First-principles data

Crystal, Symmetry, Theory, Computed band gap [eV], experimental value
Mg3PON3, "Pmn21, No. 31", r2SCAN+rVV10, 3.54, -
K2ZnTe2, Ibam, G0W0 with spin-orbit coupling, 3.38, "band gap 3.0 eV (powder, optical)"
jeppeite (K2Ti6O13), "C2/m, No. 12", r²SCAN, 3.29, band gap 3.5 eV (powder)
norsethite BaMg(CO3)2, "R-3c, No. 167", HSE, 6.28, -
Ag3SbTe3, "Pnma, No. 62", r2SCAN+rVV10, 0.95, -
Sn6SiO8, "F-43m, No. 216", DD-r2SCANH with spin-orbit coupling, 2.80, -
Ge2AsS2, C2/m, HSE, 0.00, -
AgIn3Sb2Te2, "P-4m2, No. 115", HSE, 0.39, -